DFT results

According to GW (G0W0 from LDA), InGaAlP3 (space group P3m1) (-1% biaxial strain in the (0001) plane) has a calculated band-gap energy of 1.87 eV.
At the optB86b-vdW level, alpha-cristobalite-like CO2 (at 4 GPa) shows a volume of 7.4 Å^3/atom. Experimentally, CO2 (Pa-3) at ambient pressure has a volume of 14.82 Å³/atom (150 K, diffraction).
According to DFT (PBEsol), chalcopyrite CuGaSe2 has a volume of 21.7 Å^3/atom. Experimentally, it has a volume of 21.76 Å³/atom (293 K, diffraction).
According to DFT (PBEsol), beta-Sn3N4 (space group P6_3/m) (remark: without LO-TO splitting) has a highest optical phonon frequency at Γ of 759 cm-1.
According to DFT (PBE), WN (space group C2/m) has a mean density of states in a window of roughly ±0.2 eV centred on EF of 0.198 states/eV per atom and an average Fermi velocity of 5.902 10⁵ m/s.
According to DFT (PBEsol), Pb2FeNbO6 (space group P4/mmm) (+1.6% uniaxial strain along [001], other dimensions held) has a net magnetic moment μ of 0.38 μB/atom.
According to DFT (r2SCAN), V6AgO15 (space group Cm) has a largest atomic spin magnetic moment of 0.480 Bohr magnetons.
According to DFT (PBEsol), SrBiSbO6 (space group P312) (at 5 GPa) has an electron band mass of 0.42 m_e.
At the DFT (PBEsol) level, Si5C3 (space group Pm) (-1% uniaxial strain along [100]) shows a mean density of states in a window of roughly ±0.2 eV centred on EF of 0.143 states/eV per atom, a strain energy Es of 1.233 meV per atom and a σ (uniaxial, tension positive) of -2.904 GPa.
According to DFT (PBEsol), marcasite-type OsSb2 (+2% uniaxial strain along [100], other dimensions held) has a lowest zone-center optical phonon frequency (negative if imaginary) of 91.25 cm-1.
According to AM05, HfTa2TiO8 (space group Pm) (at 8 GPa) has a net magnetic moment μ of 0.06 μB/atom.
According to DFT (PBE), Pb2Bi (space group P6_3/mmc) (remark: doubtful) has a mean density of states in a window of roughly ±0.2 eV centred on EF of 0.538 states/eV per atom.
According to DFT (PBEsol), AgInSTe (space group I2_12_12_1) (-2.25% uniaxial strain along [010], other dimensions held) has a strain energy Es of 3.079 meV per atom and a σ (uniaxial, tension positive) of -1.543 GPa.
According to DFT (PBEsol), Eu2SrIrO6 (space group Fm-3m) has a volume of 14.6 Å^3/atom.
At the DFT (PBEsol) level, Li2BrI (space group R3m) shows a density of 3.224 g/cm³, a mean nearest-neighbour (NN) spacing of 2.581 Å, a lattice parameter a of 4.315 Å, a unit-cell parameter c of 21.15 Å and an average distance from the Li site to its 4 nearest neighbors of 2.647 Å.
According to MACE-MPA-0 (machine-learned potential), HfNb4N5 (space group I4/mmm) has a modulus of rigidity (Hill average) of 102.3 GPa, an aggregate Young's modulus Y (VRH) of 276.8 GPa, an elastic stiffness constant C11 of 472.2 GPa, an elastic stiffness constant C12 of 308.8 GPa, an elastic stiffness constant C13 of 197.5 GPa and an elastic stiffness constant C33 of 473.8 GPa.
According to r2SCAN+D3(BJ), chalcopyrite LiInS2 (space group I-42d) has a calculated Eg^dir of 2.746 eV. In the lab, LiInS2 (orthorhombic wurtzite-type (beta-NaFeO2 type), Pna21) shows a band gap of 3.72 eV (single crystal, 80 K, optical absorption edge).
At the DFT (PBE) level, V2H (space group C222) shows a formation energy of -0.15 eV atom⁻¹.
At the rSCAN level, Te (space group Pm-3m) shows a volume of 32.3 Å^3/atom. Measurements on Te (P3221) find a volume of 33.77 Å³/atom (diffraction).
At the DFT (PBE) level, Li2IrOsO6 (space group R-3) shows a volume of 10.1 Å^3/atom.
At the DFT (PBE) level, Cu2FeSSe2 (space group P3m1) shows a net magnetic moment μ of 0.29 μB/atom.
According to DFT (PBEsol), Ba3ZrTi2O9 (space group P4mm) (-0.5% uniaxial strain along [001]) has a strain energy Es of 0.156 meV per atom and a σ (uniaxial, tension positive) of -0.698 GPa.
According to HSE06@PBE, a sheet of GaS (on the lattice of GaSe) has a calculated band-gap energy of 2.45 eV.
According to DFT (PBEsol), ordered InP0.2As0.8 (space group I-4) (+2% biaxial strain in the (001) plane) has a lattice parameter a of 9.748 Å, a unit-cell parameter c of 5.906 Å, a density of 5.355 g/cm³, a mean nearest-neighbour (NN) spacing of 2.609 Å, a minimum first-shell distance around As of 2.646 Å and a maximum distance from As to its first-shell neighbors of 2.651 Å.
According to DFT (LDA), ordered Sn0.25Si0.75O2 (space group C2) (on the lattice of GeSi3O8) has an electron band mass of 0.58 m_e.
According to PBE+D3(BJ), Mo2ReS6 (space group Cm) (-1.5% biaxial strain in the (001) plane) has a mean density of states in a window of roughly ±0.2 eV centred on EF of 0.418 states/eV per atom, a strain energy Es of 3.443 meV per atom and a mean in-plane normal stress in the tension-positive convention of -2.480 GPa.
According to WC, SiTa (space group I-4m2) has a mean density of states in a window of roughly ±0.2 eV centred on EF of 0.528 states/eV per atom and an average Fermi velocity of 6.319 10⁵ m/s.
According to DFT (PBE), ordered In0.5Ga0.5P (space group Cm) (-0.75% uniaxial strain along [100]) has a directional harmonic mean hole mass ⟨1/mh*⟩⁻¹ of 0.189 m_e, a strain energy Es of 0.441 meV per atom and a σ (uniaxial, tension positive) of -0.750 GPa.
According to DFT (LDA), Zn4TeSSe2 (space group P3m1) (+2% biaxial strain in the (0001) plane, other dimensions held) has a directional harmonic mean hole mass ⟨1/mh*⟩⁻¹ of 0.246 m_e, a strain energy Es of 7.532 meV per atom and a mean in-plane normal stress in the tension-positive convention of 2.982 GPa.
According to DFT (r2SCAN), a sheet of ordered WS1.5Se0.5 (remark: doubtful) has a CBM depth below vacuum of 3.49 eV.
At the MACE-MPA-0 (machine-learned potential) level, BaCd2P2 (space group P-3m1) shows a volume of 26.2 Å^3/atom.
According to DFT (r2SCAN), Mg2CoB2O6 (space group Pnnm) has a net magnetic moment μ of 0.27 μB/atom.